Simulation summary

* wurtzite BeO (P63mc), Se substituting for Be, 1 in 36: rev-vdW-DF2 calculated largest energy gap near the Fermi level 2.117 eV, calculated ε(lowest unoccupied) − ε(highest occupied) 1.849 eV [experiment: undoped BeO (P63mc): band gap = 10.4 eV]
* Au1 La2 P4 Pd3 (C222): HSEsol electronic density of states near the Fermi level (within about 0.4 eV) 0.260 states/eV per atom
* Hf1 S2 Se1 Te3 Zr2 (Cm): rVV10 volume per atom 28.5 Å3/atom
* Cd3 Mg1 S1 Se3 (010) (Cm), 10.6 Å thick layer: TASK VBM depth below vacuum 6.23 eV
* IrAl3 (Pnma): DFT-PBEsol a 7.085 angstrom, unit cell dimension b 7.634 angstrom, lattice parameter c 4.677 angstrom
* C1 Ge1 Si6 (Amm2), antimony at the germanium position, 1/4 substitution: DFT-r2SCAN substitutional energy 0.91 eV
* C1 Ge1 Mn3 (I4/mcm): PBEsol+DMFT largest long-lived d-shell local moment in the paramagnetic state 1.132 μB, maximum equal-time d-shell moment 2.280 μB
* As4 Zr7 (P-1), neutral arsenic self-interstitial, periodic cell with 44 atoms: DFT-HSE06 (remark: doubtful: the average over energy may be far from the value at the Fermi level itself, and can even change the other way) electronic density of states near the Fermi level (within about 0.4 eV) 0.460 states/eV per atom
* Al1 As2 In3 Sb2 (R3m), germanium at the indium position (next to 1 As and 3 Sb), 1/12 substitution: DFT-r2SCAN calculated ε(lowest unoccupied) − ε(highest occupied) 0.000 eV
* CdHgZnSe3 (P3m1), neutral Se-on-Hg antisite (site 1 of 2), 36-atom cell, from the pure elements: DFT-PBEsol formation energy 1.57 eV
* As5 B1 Ga2 In2 (11-20) (R3m), 6.0 Å thick layer: r2SCAN+D3(BJ) VBM depth below vacuum 4.79 eV
* δ-Al3Ni2 (P-3m1): MS-PBEl electronic density of states near the Fermi level (within about 0.4 eV) 0.283 states/eV per atom
* AgAl3P2Te2 (P-4m2): DFT-r2SCAN volume per atom 25.2 Å3/atom
* Ca5Mg4Al (P4/mmm): OFR2 electronic density of states near the Fermi level (within about 0.4 eV) 0.735 states/eV per atom
* Ag1 Hf2 Nb1 (P4/mmm), neutral hafnium vacancy, 32-atom supercell, elemental reference states: optB88-vdW (remark: doubtful: it includes the strain energy of another functional's geometry) formation energy 2.70 eV
* Al1 Ga1 In2 Se6 (110) (C2/c), 8.7 Å thick layer: DFT-PBEsol VBM depth below vacuum 5.84 eV
* Ga2 S1 Se2 (010) (Cm), 5.6 Å thick layer: optPBE-vdW E_vac − E_CBM 4.30 eV
* Bi2 Sr6 Zn1 (10-10) (P-62m), 15.3 Å thick layer: DFT-HSE06 (remark: doubtful: it includes the strain energy of another functional's geometry) γ_surf 0.38 J m⁻²
* Ba1 Ca3 F8 O6 W2 (P1): DFT-PBEsol volume per atom 14.2 Å3/atom
* Ga4NAs2Sb (I-42m), Ge substituting for N, 1 in 4: DFT-r2SCAN a 5.554 angstrom, lattice parameter c 11.07 angstrom, mean dopant-site bond length (CN = 4) 2.394 angstrom, volume change per atom 4.563 %
* Ti3Fe (Cmcm), neutral Ti vacancy (15-fold site), 24-atom cell: HSE12s electronic density of states near the Fermi level (within about 0.4 eV) 0.798 states/eV per atom
* rock-salt CrN: DFT-HSE06 (remark: not the ground state) electronic density of states near the Fermi level (within about 0.2 eV) 0.098 states/eV per atom, spin polarisation near the Fermi level 77.56 %, maximum local spin moment 2.832 μB [experiment: ordered moment = 2.4 μB (for Cr, in the orthorhombic phase below the Néel point, by neutron diffraction)]
* Ga3 Ge2 Y3 Zn1 (10-10) (P-62m), 12.2 Å thick layer: DFT-HSE06 electronic density of states near the Fermi level (within about 0.2 eV) 0.283 states/eV per atom
* Ge1 Te1, (100)-oriented film, around 12 angstroms thick, outermost germanium swapped out for cadmium: MS2 electronic density of states near the Fermi level (within about 0.2 eV) 0.305 states/eV per atom
* Pt5 Ta4 Zn1 (101) (P4/mmm), 11.1 Å thick layer: HISS electron work function 4.38 eV
* Sc2S3 (Fddd): r2SCAN+D3(BJ) volume per atom 20.9 Å3/atom
* Zn2HfO4 (Pbam), (010) surface, 14.4 Å film: r2SCAN+rVV10 E_vac − E_CBM 2.86 eV
* Pd6NiAl2 (Fmmm): DFT-r2SCAN electronic density of states near the Fermi level (within about 0.2 eV) 0.555 states/eV per atom
* B1 C1 Mo2 (Cmcm): DFT-PBEsol electronic density of states near the Fermi level (within about 0.2 eV) 0.364 states/eV per atom
* NaLiTi2Ir2Sn2 (P-4m2): r2SCANh optical absorption threshold at 10 per micron 2.279 eV, power reflection coefficient at 589 nm 45.89 %, refractive index at a wavelength of 589 nm 5.200, extinction coefficient at 589 nm 0.037, refractive index at a wavelength of 193 nm 1.613, extinction coefficient at 193 nm 2.462
* β-NaFeO2-type MgSiN2, selenium at the nitrogen position (site 2 of 2), x_Se = 6.25%: DFT-PBEsol M_tot per cell 1 μB, maximum local spin moment 0.079 μB
* cubic ReO3 (Pm-3m), selenium at the oxygen position, 1/24 substitution: SevenNet-0 (machine-learned potential) substitutional energy 3.60 eV